Simulation summary

Task: estimate the HSE06 result for cubic platinum monosulfide [F-43m, No. 216] (remark: doubtful: it includes the strain energy of another functional's geometry).
Answer: energy per atom referenced to the P42/mmc structure 701.1 meV per atom

Task: estimate the evGW0@r²SCAN result for GaAl2B2As5 [R3m].
Answer: onset energy of strong light absorption (abs. coeff. 10/μm) 3.078 eV, optical reflectivity at a wavelength of 589 nm 28.39 %, RI at 589 nm 3.279, imaginary part of the refractive index at 589 nm 0.084, RI at 193 nm 2.158 and imaginary part of the refractive index at 193 nm 3.314

Q: What does mBEEF give for rhombohedral RbCd4P2Bi [R-3m, No. 166]?
A: The near-Fermi-level density of states (DOS, window half-width ≈ 0.2 eV) is 0.110 states/eV per atom.

Q: What does r2SCAN give for tetragonal LaAgIn4Ga2 [P4/mmm, No. 123]?
A: The near-Fermi-level density of states (DOS, window half-width ≈ 0.2 eV) is 0.270 states/eV per atom.

Q: What does LDA give for Sc3Ir2Mg3 [P-62m]?
A: The cell volume per atom is 19 Å^3/atom.

Task: estimate the PET-OMat-S (machine-learned potential) result for tetragonal FePt2Ni [I4/mmm, No. 139].
Answer: lowest optical-branch frequency at the BZ center (negative for an imaginary mode) 111.7 1/cm

Q: What does PBEsol give for MgTiRh4Zn2 [P4/mmm] (+3.6% shear strain between [100] and [001])?
A: The near-Fermi-level density of states (DOS, window half-width ≈ 0.2 eV) is 0.380 states/eV per atom, the strain energy is 5.741 meV per atom and the shear stress is 3.713 GPa.

Task: estimate the BLYP result for orthorhombic Ir4CuNi3 [Amm2, No. 38].
Answer: near-Fermi-level density of states (DOS, window half-width ≈ 0.4 eV) 1.321 states/eV per atom

Task: estimate the HSEsol result for hexagonal Ba3Mn2O3S4 [P63, No. 173].
Answer: magnetic moment per atom 0.5 μ_B/atom

Task: estimate the PBEsol result for Al3PtAu2 [P4/mmm].
Answer: computed band-gap energy 0.0 eV

Q: What does r²SCAN+D3(BJ) give for rhombohedral gallium(II) sulfide [R-3m, No. 166] ((10-10) plane strained biaxially by +2%)?
A: The direction-averaged hole mass mh (harmonic mean) is 0.519 m0, the strain energy is 3.763 meV per atom and the average in-plane normal stress (+ tensile, − compressive) is 1.413 GPa.

Q: What does r²SCAN+D3(BJ) give for triclinic C15H10Se2 [P-1, No. 2]?
A: The electron effective mass is 3.48 m0.

Q: What does r²SCAN+D3(BJ)-ATM give for hexagonal Hf5Al4 [P63/mcm, No. 193]?
A: The near-Fermi-level density of states (DOS, window half-width ≈ 0.4 eV) is 0.728 states/eV per atom.

Task: estimate the PBEsol result for C40 tantalum disilicide [P6422, No. 181] ((0001) plane strained biaxially by -0.75%).
Answer: cell volume per atom 14 Å^3/atom
When unstrained TaSi2 (P6422) is measured, the volume is 14.47 Å³/atom (diffraction).

Task: estimate the MACE-MPA-0 (machine-learned potential) result for Fe5Co4Ni [P4/m].
Answer: cell volume per atom 12 Å^3/atom

Task: estimate the PBEsol result for Ti5Pt11 [P4mm] (on the lattice of Ti5Al11).
Answer: near-Fermi-level density of states (DOS, window half-width ≈ 0.4 eV) 0.660 states/eV per atom

Q: What does PBEsol give for cubic TiNiAgAl [F-43m, No. 216]?
A: The lowest optical-branch frequency at the BZ center (negative for an imaginary mode) is 174.0 1/cm.

Task: estimate the MS2 result for wurtzite zinc(II) selenide (initial structure: wurtzite) (remark: doubtful: it includes the strain energy of another functional's geometry).
Answer: E_form -0.7 eV atom⁻¹
When ZnSe (F-43m) is measured, the formation enthalpy is -163 kJ/mol (298 K).

Task: estimate the r²SCAN+SOC result for orthorhombic BaSr2Hg4 [Immm, No. 71] (remark: doubtful: it includes the strain energy of another functional's geometry).
Answer: E_form -0.6 eV atom⁻¹

Task: estimate the HSE06 result for CoTiCl6 [R-3] (remark: doubtful: two programs disagree under PBEsol).
Answer: imaginary part of the refractive index at 589 nm 0.000

Q: What does PBEsol+D3 give for Sr2Zn4GeSi3 [P-4m2]?
A: The near-Fermi-level density of states (DOS, window half-width ≈ 0.2 eV) is 0.197 states/eV per atom.

Task: estimate the WC result for Ga2S2Te [Immm].
Answer: lowest optical-branch frequency at the BZ center (negative for an imaginary mode) -110.8 1/cm

Task: estimate the r²SCAN+D3(BJ) result for NaS2TaO7 [Cmcm].
Answer: direction-averaged hole mass mh (harmonic mean) 1.180 m0 and median energy of optical transitions 8.106 eV

Q: What does r2SCAN give for monoclinic BeAs2 [C2/c, No. 15]?
A: The direction-averaged hole mass mh (harmonic mean) is 0.194 m0.